We ran MACE-MPA-0 (machine-learned potential) on IrCuLa2As2O2 [P-4m2] (biaxial ε∥ = -3%, (001) plane) and found that its volume is 17.8 A^3/atom.

We ran DFT-LDA on C4H10F4PbS2 [P21/c] and found that its volume is 9.7 A^3/atom.

When NbTi2N3 [Immm] (biaxial ε∥ = -2%, (010) plane) is calculated with DFT (r2SCAN), the volume is 9.6 A^3/atom.

When Ti4Al2CN [P-31m] is calculated with DFT (PBEsol), the volume is 13.2 A^3/atom.

When CrVB2 [P-1] is calculated with DFT (r2SCAN), the volume is 8.6 A^3/atom.

We ran DFT-LDA on Al5Co2Ta [I4/mmm] and found that its volume is 13.2 A^3/atom.

In the lab, BaTiO3 (Pm-3m) shows a volume of 12.86 Å³/atom (diffraction). We ran TM on cubic BaTiO3 [Pm-3m] and found that its volume is 12.8 A^3/atom.

When InZn3Ca [I4mm] (biaxial ε∥ = +2%, (100) plane) is calculated with DFT (PBEsol), the volume is 20.5 A^3/atom.

When RuZr6Si2 [P-62m] is calculated with DFT (PBEsol), the volume is 19.1 A^3/atom.

Measurements on unstrained C4H6N4O3S2 (P-1) find a volume of 10.81 Å³/atom (100 K, diffraction). We ran PET-MAD-S 1.6+D3(BJ) (machine-learned potential) on C4H6N4O3S2 [P-1] (biaxial ε∥ = -0.5%, (100) plane) and found that its volume is 10.5 A^3/atom.

In the lab, Na2ZnBr4 (Pnma) shows a volume of 29.81 Å³/atom (diffraction). We ran DFT (r2SCAN) on Na2ZnBr4 [Cmmm] and found that its volume is 27.8 A^3/atom.

We ran DFT (r2SCAN) on Pt3Ti2 [Cmcm] and found that its volume is 15.6 A^3/atom.

When Ca2AsH [P4/nmm] is calculated with hybrid DFT (HSE06), the volume is 20.1 A^3/atom.

We ran DFT (PBEsol) on BiLu2O2 [I4/mmm] (at a pressure of 4 GPa) and found that its volume is 17.8 A^3/atom.

When SnV6Ta4Si [P-3m1] is calculated with PET-OMat-S (machine-learned potential), the volume is 15.5 A^3/atom.

When Mg3CdZn2S6 [Cm] is calculated with PET-OMAD-S (machine-learned potential), the volume is 21.8 A^3/atom.